We ran DFT-PBE on Hf3ZrTi2N6 in Pm, monoclinic (+1.5% biaxial strain in the (001) plane) and found that its V/N is 11.3 A^3/atom.

We ran DFT-PBEsol on ordered Sn0.5Ge0.5S in P4/mmm, tetragonal and found that its V/N is 21.4 A^3/atom.

When TiVO4 in Pmc21 is calculated with DFT-PBE, the net spin moment is 0.17 Bohr magnetons per atom.

We ran DFT-PBEsol on ordered TiS1.75Se0.25 in R3m, rhombohedral and found that its ΔEf is -1.31 eV/atom.

We ran MACE-MPA-0 (machine-learned potential) on InGaAsSb in R3m, rhombohedral (+2.4% biaxial strain in the (0001) plane) and found that its strain-induced change in total energy is 9.860 meV/atom and its average in-plane normal stress (+ tensile, − compressive) is 2.167 GPa.

We ran rev-vdW-DF2 on Mo in Fm-3m, cubic and found that its density of states within about 0.2 eV of the Fermi energy is 1.285 states/eV per atom and its Fermi-surface average of vF is 5.411 10⁵ m/s.

When SiGe in Pmma is calculated with WC, the wavenumber of the lowest-lying optical phonon at the Brillouin zone centre (negative if imaginary) is 90.24 cm⁻¹.

When RbBr in Fm-3m (on the lattice of KBr) is calculated with WC, the calculated lowest direct band-gap energy E_dir is 4.543 eV. Experimentally, unstrained RbBr (Fm-3m) has a band gap of 7.7 eV (single crystal).

We ran DFT-PBE on LuCoMnO4 in R3m, rhombohedral (-4.5% biaxial strain in the (0001) plane) (remark: doubtful) and found that its strain-induced change in total energy is 39.99 meV/atom.

When Ru2Co2PdNi3 in Pmm2, orthorhombic is calculated with PET-OMat-S (machine-learned potential), the K0 is 190 GPa.

We ran DFT-PBE on chalcopyrite CdSiAs2 in I-42d, tetragonal (+3% biaxial strain in the (001) plane) and found that its (001) out-of-plane strain is -3.777 %.

When rock-salt RbCl in Fm-3m is calculated with MACE-MPA-0 (machine-learned potential), the V/N is 37.0 A^3/atom. In the lab, it shows a volume of 35.60 Å³/atom (diffraction).

We ran AM05 on a sheet of Mo2GeO2 and found that its E_vac − EF is 4.74 eV.

When Ag4In2SnSb in Pmm2, orthorhombic (at 3 GPa) is calculated with DFT-PBE, the lattice parameter a is 4.541 Å, the b lattice parameter is 6.033 Å, the lattice parameter c is 6.315 Å, the ρ_calc is 8.654 g/cm³, the average distance from each atom to its closest neighbor is 2.908 Å and the shortest Sn–neighbor distance in the first coordination shell is 2.925 Å.

When Co3Ni2Si10 in R-3m, rhombohedral (-3% uniaxial strain along [1-100]) is calculated with DFT (r2SCAN), the density of states within about 0.4 eV of the Fermi energy is 0.209 states/eV per atom, the strain-induced change in total energy is 8.302 meV/atom and the σ (uniaxial, tension positive) is -7.191 GPa.

When ordered Ge0.5Si0.5O2 in Fmmm, orthorhombic is calculated with DFT-PBE, the calculated E_gap is 3.82 eV.

We ran DFT (LDA) on Ga3Al2N5 in I-4m2 (remark: doubtful: it includes the strain energy of another functional's geometry) and found that its ΔEf is -1.18 eV/atom.

When ordered AlP0.5As0.5 in R3m, rhombohedral (+1.5% uniaxial strain along [0001]) is calculated with r²SCAN+D4, the harmonic mean of the directional hole effective masses is 0.308 m0, the strain-induced change in total energy is 2.256 meV/atom and the σ (uniaxial, tension positive) is 2.283 GPa.

We ran rev-vdW-DF2 on ordered SnS0.25Se0.75 in Pm, monoclinic (-1% uniaxial strain along [001]) and found that its lattice parameter a is 4.468 Å, its b lattice parameter is 4.150 Å, its lattice parameter c is 11.47 Å, its ρ_calc is 5.808 g/cm³, its average distance from each atom to its closest neighbor is 2.737 Å and its shortest Sn–neighbor distance in the first coordination shell is 2.634 Å.

We ran DFT-PBEsol on Sr5V5Si6 in Cm and found that its ΔEf is -0.08 eV/atom.

We ran DFT-PBE on LaYCo10 in Pmmm and found that its lattice parameter a is 3.940 Å, its b lattice parameter is 4.972 Å and its lattice parameter c is 8.671 Å.

We ran r²SCANh on ordered Zr0.25Ti0.75O2 in C222, orthorhombic (+1.5% uniaxial strain along [010]) and found that its calculated lowest direct band-gap energy E_dir is 3.523 eV.

When Lu2CoAl8 in P4/mmm, tetragonal is calculated with PET-OMat-S (machine-learned potential), the wavenumber of the lowest-lying optical phonon at the Brillouin zone centre (negative if imaginary) is 89.57 cm⁻¹.

When La2S2Se in P-3m1, trigonal is calculated with PBE+D3(BJ), the V/N is 37.0 A^3/atom.

When NaLiS2 in P63/mmc (+1.6% uniaxial strain along [1-100]) is calculated with RPBE (remark: doubtful: the differences between the cells may be largely numerical noise or rounding), the effective mass of electrons is 0.45 m0.

We ran DFT (r2SCAN) on a free-standing 2D crystal of VOBr (+1.5% biaxial strain in its plane) and found that its E_vac − E_VBM is 5.63 eV.

We ran DFT-PBEsol on α-Ge3N4 (-2.4% biaxial strain in the (0001) plane) and found that its calculated lowest direct band-gap energy E_dir is 2.546 eV.

We ran PET-OMat-S (machine-learned potential) on BaSrW2O6 in Fm-3m, cubic (remark: without LO-TO splitting) and found that its top zone-centre optical mode is 606 cm⁻¹.

We ran PBEsol0 on TiO2-II in Pbcn, orthorhombic (+0.5% uniaxial strain along [001]) and found that its calculated lowest direct band-gap energy E_dir is 4.969 eV. Measurements on unstrained TiO2 (anatase, I41/amd) find a smallest direct gap of 3.5 eV.

We ran SevenNet-0 (machine-learned potential) on TiHf3C3N in R3m, rhombohedral (+2% biaxial strain in the (0001) plane) and found that its V/N is 12.0 A^3/atom.

When Co3RuSi4 in R3, rhombohedral is calculated with DFT-PBE, the density of states within about 0.2 eV of the Fermi energy is 0.556 states/eV per atom, the degree of spin polarisation around EF is -46.51 % and the maximum local spin moment is 0.285 Bohr magnetons.

We ran DFT-PBEsol on Ba2NbTiO6 in P4/mmm, tetragonal (+5.4% shear strain between [100] and [001]) and found that its calculated E_gap is 0.00 eV.